DFT results

tetragonal CrBe3O6 (#113)
functional: r2SCAN+rVV10
atomic volume: 9.0 Å³/atom

orthorhombic InCl (#63)
functional: optB86b-vdW
atomic volume: 28.8 Å³/atom
lab value: InCl (P213): volume = 29.56 Å³/atom (diffraction)

trigonal W3TaN6 (#162)
functional: r2SCAN
atomic volume: 11.5 Å³/atom

monoclinic Zr18O4N17 (#12)
functional: PBEsol
atomic volume: 11.9 Å³/atom

cubic LiI (#225)
functional: r2SCAN+rVV10
atomic volume: 26.6 Å³/atom
lab value: volume = 27.00 Å³/atom (diffraction)

tetragonal Pa3BaN3Te (#129)
functional: r2SCAN
atomic volume: 23.6 Å³/atom

Ti6BAs2 (P-62m)
functional: r2SCAN
atomic volume: 14.8 Å³/atom

monoclinic InSc15Fe7SrS32 (#8)
functional: r2SCAN
atomic volume: 21.2 Å³/atom

orthorhombic Ba4KSb3 (#62)
functional: r2SCAN+rVV10
atomic volume: 41.6 Å³/atom

orthorhombic ThGeO (#63)
functional: r2SCAN
atomic volume: 18.5 Å³/atom

rhombohedral Sn7Ge24TcTe32 (#160)
functional: r2SCAN+rVV10
atomic volume: 28.2 Å³/atom

orthorhombic ZnF2 (#62)
functional: r2SCAN
atomic volume: 12.1 Å³/atom
lab value: ZnF2 (P42/mnm): volume = 11.56 Å³/atom (293 K, diffraction)

tetragonal Pt12Th (#139)
functional: PBEsol
atomic volume: 16.6 Å³/atom

cubic GaNi20Ge2B6 (#225)
functional: r2SCAN
atomic volume: 9.7 Å³/atom

triclinic Na3GaP2O8 (#2)
functional: r2SCAN
atomic volume: 12.1 Å³/atom
lab value: volume = 12.20 Å³/atom (293 K, diffraction)

SrCaInTaO6 (Pc)
functional: r2SCAN
atomic volume: 13.0 Å³/atom